First-principles data

When MoIr2Ga [P4/mmm] is calculated with BLYP (remark: doubtful: it includes the strain energy of another functional's geometry), the heat of formation is -0.25 eV atom⁻¹.

We ran PET-OMat-S (machine-learned potential) on Zr3SiB [Cmcm] and found that its volume is 18.0 Å^3/atom.

When ZrTaNbN [P4mm] (periodic 1/1 multilayer) is calculated with r2SCAN, the volume is 15.4 Å^3/atom.

We ran PBEsol on LaGaTeSe [Pm] (periodic 4/4 multilayer) and found that its median energy of optical transitions is 3.152 eV.

When NbPd2Al [P63/mmc] is calculated with r2SCAN, the electronic DOS in a window of about ±0.4 eV centered on the Fermi energy is 0.570 states/eV per atom.

When B2 MgLi is calculated with WC, the electronic DOS in a window of about ±0.4 eV centered on the Fermi energy is 0.412 states/eV per atom.

We ran PBEsol on K4Sn4As2SbP [Cm] and found that its computed bandgap is 0.47 eV.

When MoAl5 [P6_322] is calculated with rSCAN, the volume is 15.1 Å^3/atom. Experimentally, MoAl5 (P6322) has a volume of 15.43 Å³/atom (diffraction).

When NbPt [Pmma] is calculated with RPA@r²SCAN, the heat of formation is -0.69 eV atom⁻¹.

When TiMgGa [P6_3/mmc] is calculated with LDA, the computed bandgap is 0.00 eV.

We ran HSE12 on a sheet of GaTeSiAs (two monolayers in the same orientation, tellurium above silicon) and found that its computed E_g^dir is 1.714 eV.

We ran SCAN on CaZnP [C2/m] and found that its CBM effective mass is 0.46 m₀.

When Fe4Co2SiGe [P-4m2] (periodic 1/1 multilayer) is calculated with r2SCAN, the volume is 11.1 Å^3/atom.

When Zr4MnFeZn2 [Pmma] (periodic 2/2 multilayer) is calculated with PBEsol, the volume is 16.6 Å^3/atom.

When Ag2Au2SnGeO4 [C2] (periodic 1/1 multilayer) is calculated with r2SCAN, the Ge–neighbour distance averaged over the 2 closest atoms is 1.916 angstrom and the Sn–neighbour distance averaged over the 2 closest atoms is 2.123 angstrom.

When NaAgCdSeS [P3m1] (periodic 1/1 multilayer) is calculated with WC, the volume is 22.3 Å^3/atom.

When Na4SiGeO6 [Cm] (periodic 2/2 multilayer) is calculated with r²SCAN+rVV10, the CBM effective mass is 0.47 m₀.

When Ca2Ga4SnGe [Cmmm] is calculated with HSEsol, the computed bandgap is 0.00 eV.

We ran WC on tetragonal GeAs and found that its volume is 20.1 Å^3/atom.

We ran r2SCAN on BaCaAg4Ge4 [P4/nmm] (periodic 2/2 multilayer) and found that its heat of formation is -0.33 eV atom⁻¹.

We ran PET-MAD-S 1.6 (machine-learned potential) on Li2Se2AsPS2 [Pm] (periodic 3/3 multilayer) and found that its heat of formation is -0.67 eV atom⁻¹.

We ran revTPSS on Hf4C3S [Cmmm] and found that its computed bandgap is 0.00 eV.

We ran AM05 on LaFeAl3 [Pm-3m] and found that its electronic DOS in a window of about ±0.4 eV centered on the Fermi energy is 0.377 states/eV per atom.

We ran PET-OMAD-S (machine-learned potential) on TiV2MoN2 [Imm2] and found that its volume is 11.1 Å^3/atom.

We ran r2SCAN on SnGeSeTe [R3m] and found that its volume is 28.2 Å^3/atom.

We ran r2SCAN on tetragonal BaO2 [I4/mmm] and found that its volume is 16.6 Å^3/atom. In the lab, it shows a volume of 16.52 Å³/atom (diffraction).

When Ti2MoCu [P4/mmm] is calculated with PBEsol, the volume is 14.7 Å^3/atom.

When zircon-type LuCrO4 is calculated with PBEsol, the magnetization M is 0.17 Bohr magnetons per atom.

We ran MACE-MPA-0 (machine-learned potential) on LaRuIrAsSi [P4mm] (1 + 1 superlattice) and found that its heat of formation is -0.89 eV atom⁻¹.

We ran r2SCAN on A15 V3Sn [Pm-3n] and found that its heat of formation is -0.11 eV atom⁻¹. Experimentally, V3Sn (Pm-3n) has a formation enthalpy of -66.9 kJ/mol (cubic, 298 K).

We ran PBEsol on RhSn2 [Cmce] and found that its volume is 20.2 Å^3/atom. In experiments on RhSn2 (I4/mcm), the volume is 19.37 Å³/atom (diffraction).

When 1T-VTe2 [P-3m1] is calculated with rev-vdW-DF2, the electronic DOS in a window of about ±0.4 eV centered on the Fermi energy is 0.851 states/eV per atom, the spin polarisation near the Fermi level is 21.05 % and the maximum spin magnetic moment on a single atom is 0.776 μ_B.